Simulation summary

monoclinic HgMoO4 (space group C2/c), [100] axis strained uniaxially by +1.6% by r2SCAN0 -> calculated energy band gap 4.47 eV
tetragonal FeAs2 (space group I4/mcm) by PET-OMat-S (machine-learned potential) -> volume per atom 15.0 Å³/atom [measured: FeAs2 (Pnnm): volume = 15.24 Å³/atom (diffraction)]
trigonal SrLuPt2Ga2 (space group P-3m1) by AM05 -> volume per atom 21.0 Å³/atom
wurtzite BN, [11-20] axis strained uniaxially by +1.2% by GFN1-xTB (tight binding) -> strain-induced change in total energy 2.253 meV per atom, σ_uniaxial (tensile > 0) 10.09 GPa
monoclinic Mg2SiTeSe3 (space group Cm) by PBEsol -> K0 27 GPa
cubic VCo (space group Pm-3m) by MS-B86bl -> volume per atom 12.1 Å³/atom
Sc2CS (space group R3m) by r2SCAN (remark: doubtful) -> direction-averaged hole mass mh (harmonic mean) 0.583 m_e
cubic LiScAuAl (space group F-43m) by r2SCAN -> direction-averaged hole mass mh (harmonic mean) 0.389 m_e
trigonal HfMo2C2N (space group P3m1) by TPSS -> DOS within ~0.2 eV of EF 0.328 states/eV per atom
rhombohedral Ga2Al5P4As3 (space group R3m) by PET-MAD-S 1.6 (machine-learned potential) -> K0 74 GPa
HgAsP (space group P3m1) by PET-OMAD-S (machine-learned potential) -> lowest q = 0 optical phonon frequency ν_opt (minus sign if imaginary) 31.72 cm-1
tetragonal BaFeRhP2 (space group I-4m2), [001] axis strained uniaxially by +1% by r2SCAN+rVV10 -> calculated energy band gap 0.00 eV
orthorhombic KTlGeCl5Br (space group Imm2) by r2SCAN (remark: doubtful) -> direction-averaged hole mass mh (harmonic mean) 1.247 m_e
Mg3Zn3S2Te2Se2 (space group Cm) by r2SCAN -> static dielectric constant κ 8.6
Pb5Se4Te (space group R-3m) by r2SCAN -> unit-cell parameter a 4.419 angstrom, cell parameter along the c axis 54.09 angstrom, density 8.059 g/cc, ⟨dNN⟩ 3.110 angstrom, distance from lead to the closest atom in its first coordination shell 3.093 angstrom, longest center-to-vertex distance in the Pb coordination polyhedron 3.233 angstrom
tetragonal MgScCu2 (space group P4/mmm) by PBEsol -> lowest q = 0 optical phonon frequency ν_opt (minus sign if imaginary) 112.9 cm-1, 300 K lattice-scattering resistivity in the basal plane 13.04 micro-ohm cm, ρc (phonon-limited, 300 K) 10.78 micro-ohm cm, electron-phonon interaction constant lambda 0.357, conduction-electron mean free path at 300 K 8.021 nm
Zr2Ti2PbAs (space group I4mm) by PBEsol -> volume per atom 19.1 Å³/atom
monoclinic PbMgSSe (space group C2/m) by LDA (remark: doubtful) -> me* 0.30 m_e
BaZnAsH (space group P4/nmm) by PET-MAD-S 1.6 (machine-learned potential) -> elastic stiffness c44 34.19 GPa, VRH Poisson's ratio 0.208, longitudinal sound velocity vl (polycrystalline) 3.881 km s⁻¹, speed of sound (shear waves, polycrystal) 2.357 km s⁻¹, elastic Debye temperature θD 279.7 K
tetragonal BiAg2GaS4 (space group I-4) by PBEsol (remark: doubtful: the cell is unstable against strain in DFT) -> elastic stiffness c11 69.73 GPa, elastic stiffness c12 55.68 GPa, elastic stiffness c13 56.88 GPa, elastic stiffness c33 77.09 GPa, elastic stiffness c44 -9.76 GPa
RbK4AuBi2 (space group R-3m) by HISS -> calculated energy band gap 1.01 eV
tetragonal TiRuPtAl (space group P4mm) by LDA -> DOS within ~0.2 eV of EF 0.513 states/eV per atom, average band velocity magnitude at EF 3.051 10⁵ m/s
hexagonal YZnGa (space group P63mc), at 8 GPa by r2SCAN -> unit-cell parameter a 4.282 angstrom, cell parameter along the c axis 6.932 angstrom, density 6.761 g/cc, ⟨dNN⟩ 2.638 angstrom, distance from yttrium to the closest atom in its first coordination shell 2.880 angstrom, longest center-to-vertex distance in the Y coordination polyhedron 3.466 angstrom
MnCoNiAl (space group F-43m) by HSE06 -> calculated energy band gap 0.00 eV